Computed values

Formula & Space group & Case & Theory & Remark & Result & experimental value \\
\hline
CdO & Fm-3m & In substituting for Cd, 12.5% In & r2SCAN & - & a 4.740 Å; ⟨d⟩ from the doped site to its 6 NNs 2.264 Å; change in average atomic volume 0.979 % & - \\
GeMoSi & I4mm & substitutional Re impurity at the Mo site, 1 in 9 & PBE & doubtful: it includes the strain energy of another functional's geometry & energy of substitution 0.66 eV & - \\
germanium(IV) nitride (Ge3N4) & I-43d & substitutional C impurity at the N site, 1 in 16 & optB88-vdW & doubtful: it includes the strain energy of another functional's geometry & energy of substitution 2.27 eV & - \\
BiSbTe3 & R3m & 2D form, 1 layer & LDA+SOC & - & EA 4.94 eV & - \\
AsGa2N & P3m1 & substitutional Ge impurity at the As site (site 1 of 2), 25% Ge & PBE & - & a 3.599 Å; c-axis length 12.27 Å; ⟨d⟩ from the doped site to its 4 NNs 2.457 Å; change in average atomic volume -0.904 % & - \\
F6KNaZn2 & Fm-3m & - & SevenNet-l3i5 (machine-learned potential) & - & Voigt–Reuss–Hill shear modulus 32.62 GPa; VRH-averaged elastic modulus E 85.12 GPa; highest Γ-point phonon frequency of the simulation cell 511.8 cm-1; ν (Hill average) 0.305; polycrystalline P-wave velocity 5.592 km s⁻¹; transverse wave speed cT in a polycrystalline solid 2.963 km s⁻¹ & - \\
Al2AsP & Pmn2_1 & - & GFN1-xTB (tight binding) & - & average volume per atom 21.5 Å³ per atom & - \\
ScBiSb2Te6 & Pm & - & MACE-MPA-0+D3(BJ) (machine-learned potential) & - & formation enthalpy -0.42 eV per atom & - \\
Mo2W(001) slab & Fmmm & 6.7 Å film & PBEsol & - & surface energy σ 3.25 J m-2 & - \\
PdNi2 & C2/c & - & PET-OMat-S (machine-learned potential) & - & Voigt–Reuss–Hill shear modulus 65.59 GPa; VRH-averaged elastic modulus E 176.3 GPa; ν (Hill average) 0.344; polycrystalline P-wave velocity 5.258 km s⁻¹; transverse wave speed cT in a polycrystalline solid 2.563 km s⁻¹; θD from the mean sound velocity 370.3 K & - \\
AlInN2 & Cm & substitutional Pb impurity at the Al site (site 1 of 3), 1 in 9 & PBE & - & energy of substitution 5.11 eV & - \\
CoFeO6Sr2 & Fm-3m & neutral Fe on the Co site, 40-atom cell & LDA & - & mean outward displacement of first-shell atoms from the defect site -0.017 Å; maximum host-atom displacement 0.017 Å & - \\
zirconium dioxide (ZrO2) & - & (001)-oriented film, about 8 Å thick & PBE & - & E_vac − E_VBM 7.10 eV & - \\
Cd3STe2 & I-4m2 & - & HSE06@PBE & - & computed minimum direct band gap 1.163 eV & - \\
Li2LuMg(110) slab & Fm-3m & 5.0 Å film & MACE-MPA-0 (machine-learned potential) & - & surface energy σ 0.70 J m-2 & - \\
FeB-type titanium monosilicide(100) slab & Pnma & 9.8 Å film & r2SCAN & - & E_vac − EF 2.95 eV & - \\
rock-salt zinc(II) oxide & - & substitutional Cu impurity at the Zn site, 1 in 16 & WC & - & net spin magnetization integrated over the cell 1 μB; largest single-site spin moment (m_max) 0.545 μB & - \\
BiGe2S5Sb & R3m & neutral interstitial Li, 36-atom cell, from the pure elements & LAK & doubtful: it includes the strain energy of another functional's geometry & E_f -1.33 eV & - \\
ZrSnGeSiO8 & P-1 & - & PBEsol & - & bulk modulus B 218 GPa & - \\
In3Ga2P3As2 & R3m & (11-20) surface, 6.1 Å film & r2SCAN+D3(BJ) & - & EA 4.66 eV & - \\
cubic sodium selenoantimonate(001) slab & - & 11.1 Å film & PBE & - & E_vac − E_VBM 5.72 eV & - \\
rock-salt RbH & Fm-3m & - & PBE+D3(BJ) & - & computed energy gap 2.89 eV & optical gap = 4.91 eV (at an unstated temperature, by optical transmission) \\
HfS4Sn(110) slab & Imma & 10.4 Å film & MS2 & - & EA 4.98 eV & - \\
Al2LuO6Sc & P-3m1 & substitutional Cl impurity at the O site (site 1 of 3), 1 in 18 & r2SCAN+rVV10 & - & computed widest band gap in the vicinity of the Fermi level 4.243 eV; computed E_LUMO − E_HOMO 0.000 eV & - \\